Calculated properties

Calculations on B2 CoGa in #221 (at p = 9 GPa) with r2SCAN yield an atomic volume of 11.0 Å³ per atom. Measurements on CoGa (Pm-3m) at ambient pressure find a volume of 11.92 Å³/atom (diffraction).
With HSE06, we obtain for Hf<sub>2</sub>Si in #140 (biaxially strained by -1.2% in the (001) plane) a theoretical band gap E<sub>g</sub> of 0.00 eV.